DFT results

| crystal | space group | system | lab value | method | volume [Å³ per atom] |
|---|---|---|---|---|---|
| orthorhombic Ag2AsOF5 | Imm2, no. 44 | +1% biaxial strain parallel to (001) | - | PBEsol | 17.3 |
| monoclinic CuNi3Co4 | P2/m, no. 10 | [010] axis strained uniaxially by -2% | - | SevenNet-l3i5 (machine-learned potential) | 10.9 |
| tetragonal CO2 | P42/mnm, no. 136 | starting from the P41212 structure | CO2 (Pa-3): volume 14.82 Å³/atom (150 K, diffraction) | LDA | 12.3 |
| orthorhombic Hg2Cd2SSe2Te | Amm2, no. 38 | - | - | PBEsol | 29.0 |
| TaNi3 | Pmmn | +1% uniaxial strain along [100] | unstrained TaNi3 (Pmmn): volume 12.22 Å³/atom (diffraction) | r2SCAN | 12.1 |
| Ag3Sb2 | Ibam | - | - | MACE-MPA-0 (machine-learned potential) | 23.7 |
| orthorhombic Si2C3 | Imma, no. 74 | +1.6% biaxial strain parallel to (010) | - | GFN1-xTB (tight binding) | 11.5 |
| monoclinic Cu5Si | C2/m, no. 12 | - | - | r2SCAN | 11.6 |